DFT results

| compound | symmetry | case | theory | remark | result | expt. |
|---|---|---|---|---|---|---|
| Ba$_{3}$O$_{3}$S$_{4}$V$_{2}$ | P6$_{3}$, #173 | - | r²SCAN | - | density of states N(E) averaged over approximately E$_{F}$ ± 0.4 eV 0.177 states/eV per atom; spin polarization around the Fermi energy 98.32 %; largest single-site spin moment (m$_{max}$) 1.851 μ_B | - |
| CaP$_{2}$Pd$_{4}$(001) slab | P4$_{2}$/mnm, #136 | 3.7 Å film | HISS | doubtful: it includes the strain energy of another functional's geometry | surface formation energy 1.12 J/m2 | - |
| O$_{3}$VZn | P-1, #2 | - | PBEsol | - | heat of formation -1.92 eV per atom | - |
| wolframite-type scandium niobate | - | antimony substituting for niobium, 1 in 4 | r²SCAN | - | computed largest energy gap near the Fermi level 3.894 eV; computed energy gap between occupied and unoccupied states 3.894 eV | undoped ScNbO4 (monoclinic wolframite-type, P2/c): band gap 4.8 eV (powder, UV-vis diffuse reflectance) |
| A15 niobium-germanium | Pm-3n, #223 | - | MS-PBEl | - | density of states N(E) averaged over approximately E$_{F}$ ± 0.4 eV 1.076 states/eV per atom | - |
| CdS$_{2}$SeZn$_{2}$ | R3m, #160 | - | r²SCAN | - | lattice parameter a 3.954 Å; c lattice constant 29.76 Å | - |
| C$_{3}$Mo$_{2}$NbW$_{3}$ | P3m1, #156 | - | r2SCAN+SOC | - | density of states N(E) averaged over approximately E$_{F}$ ± 0.4 eV 0.428 states/eV per atom | - |
| InGa4AlSb6 | Pm | - | HSE12s | - | computed largest energy gap near the Fermi level 0.788 eV; computed energy gap between occupied and unoccupied states 0.788 eV | - |